Simulation summary

Calculations on Sc4Ag3Ga in P4/mmm with r²SCAN yield an average volume per atom of 19.7 Å3/atom. With r²SCAN, we obtain for Li3La8CuNb4O24 in P-1, #2 a B_0 of 111 GPa. With r²SCAN, we obtain for ScHf2N in P-3m1 a B_0 of 133 GPa. With r²SCANh, we obtain for Ca3Ga2As2S2 in R-3m a theoretical minimum vertical gap between the valence and conduction bands of 1.63 eV, a bandgap calculated with spin–orbit coupling (SOC) of 1.45 eV, a theoretical density of 3.81 g/cm^3 and an E_hull (compound itself excluded from the hull) of 2 meV/atom. Calculations on Sc2Os in I4/mcm, #140 with r²SCAN yield a shear modulus of 37 GPa and a Young's modulus of 100 GPa. Calculations on SnTa2O6 in C2/c, #15 with r²SCAN yield an average volume per atom of 13.0 Å3/atom. Experiment gives SnTa2O6 (Cc) a volume of 12.85 Å³/atom (diffraction). Calculations on the (0001) surface of Zr2N2Te in P63/mmc with r²SCAN yield a γ_surf of 0.69 J/m2. With r²SCAN, we obtain for YZnAsO in R-3m a B_0 of 98 GPa.